## V2Se3 (space group P21/m)
r²SCAN results
cell volume per atom: 18.4 Å³/atom

## CaNiO (space group No. 131)
GGA-PBEsol results
cell volume per atom: 14.1 Å³/atom

## Al8Ir5Pt2Rh (space group No. 69)
PET-OMat-S (machine-learned potential) results
cell volume per atom: 14.0 Å³/atom

## Ag2Al5Ca2Ga (space group No. 38)
GGA-PBEsol results
cell volume per atom: 20.0 Å³/atom

## BaCuSn (space group P4/nmm)
PET-OMAD-S (machine-learned potential) results
cell volume per atom: 27.7 Å³/atom

## Ir3Ru (space group No. 69)
GGA-PBEsol results
cell volume per atom: 13.9 Å³/atom

## LaZn4 (space group No. 63)
r²SCAN results
cell volume per atom: 19.3 Å³/atom
measured: volume 20.01 Å³/atom (296 K, diffraction)

## Co4GeNiRu3Si3 (space group No. 6)
r²SCAN results
cell volume per atom: 11.5 Å³/atom

## CeLi2N2 (space group No. 164)
N12 results
cell volume per atom: 11.9 Å³/atom

## Al4CaIr2Rh (space group No. 166)
r²SCAN results
cell volume per atom: 16.7 Å³/atom

## Ag3PSe4 (space group Pmn21)
HSE results
cell volume per atom: 25.3 Å³/atom

## BiPtS (space group No. 198)
r²SCAN results
cell volume per atom: 21.4 Å³/atom

## Se3Sn2 (space group No. 167)
r²SCAN results
cell volume per atom: 27.8 Å³/atom

## AlKSSe (space group No. 5)
r²SCAN results
cell volume per atom: 28.5 Å³/atom

## Cd2CuGaS3Te (space group No. 8)
HSE results
cell volume per atom: 24.2 Å³/atom

## Ag2Ba2CoO2Se2 (space group No. 139)
r²SCAN results
remark: doubtful: it relaxed to a cell whose proportions differ from the given one's by over 8%
cell volume per atom: 19.9 Å³/atom
measured: volume 19.85 Å³/atom (298 K, diffraction)